Calculated properties

- Cd2PCl in R3m, rhombohedral: PBE+D3(BJ) minimum optical phonon frequency ω_min at the Γ point (imaginary modes negative) 32.63 cm⁻¹
- B3Sb2As in Imm2, orthorhombic, (001)-plane biaxial strain: +1.5%: DFT-PBEsol unit-cell edge length a 3.645 Å, b-axis length 10.94 Å, c-axis lattice parameter 5.041 Å, crystallographic density Dx 5.795 g/cm^3, mean nearest-neighbor separation 2.151 Å, shortest B–X distance (X in the first shell) 2.081 Å
- ordered Sc0.4In0.4Ga0.2N in Cm, monoclinic: DFT-PBEsol (remark: without LO-TO splitting) highest-frequency Γ mode without LO–TO splitting 591 cm⁻¹
- CdSe in P3221, trigonal: DFT (LDA) elastic stiffness c33 88.66 GPa, elastic stiffness c44 5.69 GPa
- In3Ga3WO12 in R3, rhombohedral: DFT (LDA) average electron effective mass 0.27 m_e
- Pt2Si in I4/mmm: DFT-r2SCAN mean density of states in a window of roughly ±0.2 eV centred on EF 0.236 states/eV per atom, mean carrier speed at the Fermi energy 11.09 10⁵ m/s
- L12 NbRu3 in Pm-3m, cubic: CHGNet 0.3.0 (machine-learned potential) (remark: without LO-TO splitting) highest-frequency Γ mode without LO–TO splitting 108 cm⁻¹
- ordered In0.75Ga0.25S, freestanding sheet, same cell size and shape as In3GaSe4: HSE06@PBE (remark: doubtful) CBM depth below vacuum 4.65 eV
- β-InSe in P63/mmc, hexagonal: DFT (LDA) elastic stiffness c33 36.70 GPa, elastic stiffness c44 8.00 GPa, isotropic Poisson ratio (VRH) 0.284
- cubic TiS2 in Fd-3m, +2.25% biaxial strain in the (001) plane: DFT-HSE06 computed minimum direct energy gap 0.262 eV
- Mn3Co2Ni7 in P2/m, monoclinic, (001)-plane biaxial strain: +1.6%: DFT-PBEsol volume per atom 10.9 Å3/atom
- YLuO3 in R32, rhombohedral: SevenNet-0 (machine-learned potential) elastic stiffness c44 68.66 GPa, isotropic Poisson ratio (VRH) 0.311, polycrystalline longitudinal elastic wave velocity vl 5.668 km s⁻¹, aggregate shear-wave velocity VS 2.967 km s⁻¹, elastic-constant Debye temperature TD 407.1 K
- CdSnO3 in C2/m, monoclinic, +2.4% axial strain in the [010] direction: MACE-MPA-0 (machine-learned potential) strain energy Es 3.828 meV atom⁻¹, uniaxial stress (tension positive) 3.585 GPa
- BaPdO2 in P4/mmm, tetragonal: DFT-r2SCAN (remark: doubtful) mean density of states in a window of roughly ±0.2 eV centred on EF 0.416 states/eV per atom
- ScInN2 in P4/mmm: DFT (LDA) volume per atom 11.7 Å3/atom
- L12 Fe3Ni, -1% axial strain in the [001] direction: WC mean density of states in a window of roughly ±0.2 eV centred on EF 1.432 states/eV per atom, mean carrier speed at the Fermi energy 2.555 10⁵ m/s, spin polarization around the Fermi energy 22.56 %, highest spin moment of any atom 1.763 μ_B
- beta-quartz GeO2: HSE06@PBE computed minimum direct energy gap 4.889 eV; vs experiment: GeO2 (rutile, P42/mnm): band gap = 4.6 eV (single crystal, spectroscopic ellipsometry)
- MnSbTe3 in C2/m, monoclinic: r2SCAN+rVV10 (remark: doubtful) mean density of states in a window of roughly ±0.2 eV centred on EF 0.240 states/eV per atom
- Mg3Se2Te in P3m1, trigonal: DFT-r2SCAN volume per atom 28.6 Å3/atom
- monoclinic Cr3Te4, (010)-plane biaxial strain: -1%: DFT-PBE computed E_gap 0.00 eV
- ordered Ge0.75Si0.25O2 in Cmmm, orthorhombic: MACE-MPA-0 (machine-learned potential) volume per atom 9.3 Å3/atom
- HfSn2SiO8 in Pmmm, orthorhombic, (001)-plane biaxial strain: +2%: DFT-PBEsol computed minimum direct energy gap 1.281 eV
- Mg3Cd4SeTe6 in Cm, monoclinic: PBEsol+D3 E_f -0.50 eV atom⁻¹
- ordered AlSe0.75S0.25 in P3m1, trigonal: PET-MAD-S 1.6+D3(BJ) (machine-learned potential) E_f -0.86 eV atom⁻¹
- TiAl3 in C2/m, monoclinic: DFT-r2SCAN volume per atom 16.2 Å3/atom
- In3P2As in Cm, monoclinic, Cm chemical order, 39% hetero-pairs: GW (G0W0@PBE) computed E_gap 0.75 eV
- V2ReRu in Fm-3m, cubic: MS2 mean density of states in a window of roughly ±0.2 eV centred on EF 0.967 states/eV per atom
- 2H-GaP: DFT (LDA) elastic-constant Debye temperature TD 431.3 K; vs experiment: GaP (zincblende, F-43m): Debye temperature = 468 K
- Fe2Co2Au3 in I4mm, tetragonal: DFT-PBE volume per atom 14.4 Å3/atom
- Sr2TiNbO6 in P4/mmm, tetragonal, (100)-plane biaxial strain: +1.6%: WC mean density of states in a window of roughly ±0.2 eV centred on EF 0.205 states/eV per atom
- monoclinic HfO2 in P21/c, -0.5% biaxial strain in the (010) plane: DFT-PBEsol volume per atom 11.3 Å3/atom; vs experiment: unstrained HfO2 (P21/c): volume = 11.53 Å³/atom (diffraction)
- Ga2AlN3 in R3, rhombohedral: rVV10 computed minimum direct energy gap 2.202 eV; vs experiment: Ga2AlN3 (alloy, P63mc): band gap = 4.09 eV (film, photoluminescence peak)